Computed values

* GeSi₂N₄ [#11], (001) in-plane biaxial strain of +3%: PBEsol largest Ge–ligand distance in the first coordination shell 1.874 Å, out-of-plane strain normal to (001) -2.268 %
* Ta3VO8 [P2/m], +2% biaxial strain in the (001) plane: HSEsol magnetic moment per atom 0.33 μ_B/atom
* Mo₃Co [#223], in the Mo₃Ir lattice: LDA average DOS within approximately ±0.2 eV of the Fermi level 1.367 states/eV per atom, spin polarisation in the vicinity of the Fermi level -19.58 %, largest on-site spin moment 0.832 Bohr magnetons
* AlB₅N₆ [#6]: rev-vdW-DF2 lattice parameter along the a axis 6.391 Å, length of lattice vector b 2.587 Å, cell parameter along the c axis 6.911 Å, ρ 2.479 g/cm3, mean distance to the closest neighbouring atom 1.468 Å, β (conventional cell) 104.6 °
* ZnBi₂Te₄, sheet, biaxially strained in plane by +3.6%: revPBE electron effective mass 0.08 mₑ
* Ba₂SrTi₃O₉ [#38]: mBJ (remark: doubtful) hole effective mass mh* harmonically averaged over directions 1.397 mₑ
* hexagonal YFeO₃ [#194], spins antiparallel between neighbouring (0001) planes: PBEsol atomic volume 12.2 Å³ per atom; vs expt.: YFeO3 (Pnma): volume = 11.19 Å³/atom (diffraction)
* zinc-blende Si₀.₅Ge₀.₅ [#216]: PBE atomic volume 22.1 Å³ per atom
* α-NaAlO₂, (0001) in-plane biaxial strain of -2.4%: PBE atomic volume 9.4 Å³ per atom
* AuSb2 [Fm-3m]: PBEsol ρ 9.422 g/cm3, mean distance to the closest neighbouring atom 2.932 Å, lattice parameter along the a axis 6.772 Å, average distance from the Sb site to its 4 nearest neighbors 2.932 Å; vs expt.: a = 6.656 Å (diffraction); AuSb2 (aurostibite, Pa-3): density = 9.91 g/cm³ (calculated from lattice constant, X-ray)
* Mn2P [P-62m], spins ferromagnetic: r2SCAN magnetic moment per atom 1.70 μ_B/atom
* Te₂MoO₉ [#65]: SCAN electron effective mass 0.35 mₑ
* SnGe₆SeTe₆ [#8], uniaxially strained by +4.5% along [100], zero transverse strain: HSE06@PBE calculated bandgap energy 0.63 eV
* ordered Ge₀.₇₅Si₀.₂₅ [#115], (100) in-plane biaxial strain of -1%: rVV10 softest optical mode frequency at q = 0 (negative if unstable) 82.13 cm^-1
* Rh [P63/mmc]: r2SCAN average DOS within approximately ±0.2 eV of the Fermi level 1.446 states/eV per atom, average Fermi velocity 4.281 10⁵ m/s
* Zn₂Cd₄SeTe₅ [#25], (010) in-plane biaxial strain of +1.6%: PBEsol atomic volume 31.6 Å³ per atom
* Ge3SnC4 [P3m1]: PBE+D3(BJ) average DOS within approximately ±0.2 eV of the Fermi level 0.217 states/eV per atom
* InB₂N₃ [#194]: rev-vdW-DF2 average DOS within approximately ±0.4 eV of the Fermi level 0.112 states/eV per atom
* Y₃GaN₄ [#156]: LDA (VWN) calculated direct gap Eg,dir 1.232 eV
* Ga₃AlN₂P₂ [#156]: MACE-MPA-0 (machine-learned potential) E_form -0.44 eV atom⁻¹
* KLuHf₂O₆ [#38], at a pressure of 15 GPa: MACE-MPA-0 (machine-learned potential) atomic volume 12.8 Å³ per atom
* GdPtHgMg [#216]: r2SCAN average DOS within approximately ±0.2 eV of the Fermi level 0.552 states/eV per atom, average Fermi velocity 7.283 10⁵ m/s, spin polarisation in the vicinity of the Fermi level -0.15 %, largest on-site spin moment 7.089 Bohr magnetons
* Pb₂Si [#44], [100] axis strained uniaxially by +1.5%: LAK atomic volume 36.5 Å³ per atom
* InGa3Sb4 [R3m], at 8 GPa: vdW-DF-C09 calculated direct gap Eg,dir 0.241 eV; vs expt.: Ga0.75In0.25Sb (alloy, F-43m) at ambient pressure: band gap = 0.5 eV (polycrystal, 300 K, electrical and optical)